Computed values

At the r²SCAN+U level, monoclinic Rb₂Co₂O₅ (space group C2/m, no. 12) shows an average volume per atom of 17.6 Å^3/atom.
According to PBE, monoclinic LiInI₄ (space group C2, no. 5) has an average volume per atom of 67.7 Å^3/atom. Experimentally, LiInI4 (P21/c) has a volume of 40.04 Å³/atom (diffraction).
According to r²SCAN, orthorhombic SrB₃PO₈ (space group P2₁2₁2₁, no. 19) has an average volume per atom of 10.0 Å^3/atom.
At the r²SCAN+rVV10 level, monoclinic CsAgCdO₂ (space group P2/c, no. 13) shows an average volume per atom of 20.7 Å^3/atom.